Calculated properties

Calculations on orthorhombic AsBiO₄ [No. 63] with PBE (remark: without LO-TO splitting) yield a maximum zone-center phonon frequency (no LO-TO splitting) of 851 1/cm.

With PET-OMat-S (machine-learned potential), we obtain for orthorhombic TiTaRuPt [No. 47] (remark: without LO-TO splitting) a maximum zone-center phonon frequency (no LO-TO splitting) of 263 1/cm.

Calculations on trigonal MnSnNBi [No. 156] with MACE-MPA-0 (machine-learned potential) (remark: not the ground state; doubtful: it relaxed to a cell whose proportions differ from the given one's by over 8%; without LO-TO splitting) yield a maximum zone-center phonon frequency (no LO-TO splitting) of 493 1/cm.

Calculations on trigonal ordered In₀.₅Ga₀.₅Sb [No. 156] with PET-OMat-S+D3(BJ) (machine-learned potential) (remark: without LO-TO splitting) yield a maximum zone-center phonon frequency (no LO-TO splitting) of 207 1/cm.

With PBEsol, we obtain for cubic BaTiO3 [Pm-3m] (remark: without LO-TO splitting) a maximum zone-center phonon frequency (no LO-TO splitting) of 464 1/cm. In the lab, BaTiO3 (P4mm) shows a highest zone-centre phonon of 519 cm⁻¹ (polycrystal, Raman).

With MACE-MPA-0 (machine-learned potential), we obtain for tetragonal LiLaIn₆ [No. 123] (remark: without LO-TO splitting) a maximum zone-center phonon frequency (no LO-TO splitting) of 218 1/cm.

With PET-OMat-S (machine-learned potential), we obtain for rhombohedral InAlPAs [No. 160] (biaxial ε_∥ = +3%, (0001) plane) (remark: without LO-TO splitting) a maximum zone-center phonon frequency (no LO-TO splitting) of 342 1/cm.

Calculations on orthorhombic SnHg₂Se₂Te [No. 71] with MACE-MPA-0 (machine-learned potential) (remark: without LO-TO splitting) yield a maximum zone-center phonon frequency (no LO-TO splitting) of 116 1/cm.

With MACE-MPA-0 (machine-learned potential), we obtain for CdSiBi2 [P3m1] (remark: without LO-TO splitting) a maximum zone-center phonon frequency (no LO-TO splitting) of 256 1/cm.

Calculations on tetragonal Pt₂CuAl₆ [No. 139] (biaxial ε_∥ = -0.75%, (001) plane) with EAM (force field) (remark: without LO-TO splitting) yield a maximum zone-center phonon frequency (no LO-TO splitting) of 294 1/cm.

With PBEsol, we obtain for monoclinic YSc₂Al₃N₆ [No. 12] (biaxial ε_∥ = -1%, (001) plane) (remark: without LO-TO splitting) a maximum zone-center phonon frequency (no LO-TO splitting) of 708 1/cm.

With PBEsol, we obtain for orthorhombic Hf₃GeO₈ [No. 65] (remark: without LO-TO splitting) a maximum zone-center phonon frequency (no LO-TO splitting) of 795 1/cm.

Calculations on 1T-NbTe₂ [No. 164] with LDA (remark: without LO-TO splitting) yield a maximum zone-center phonon frequency (no LO-TO splitting) of 260 1/cm. Experiment gives NbTe2 (monoclinic distorted 1T, C2/m) a highest zone-centre phonon of 254.1 cm⁻¹ (Raman spectroscopy).

With r2SCAN, we obtain for Pd2Si [Fm-3m] (remark: without LO-TO splitting) a maximum zone-center phonon frequency (no LO-TO splitting) of 316 1/cm.

Calculations on fluorite-type CoSi2 [Fm-3m] with PBEsol (remark: without LO-TO splitting) yield a maximum zone-center phonon frequency (no LO-TO splitting) of 345 1/cm.

Calculations on orthorhombic Mg₃B₂S₆ [No. 58] with MACE-MPA-0 (machine-learned potential) (remark: without LO-TO splitting) yield a maximum zone-center phonon frequency (no LO-TO splitting) of 792 1/cm.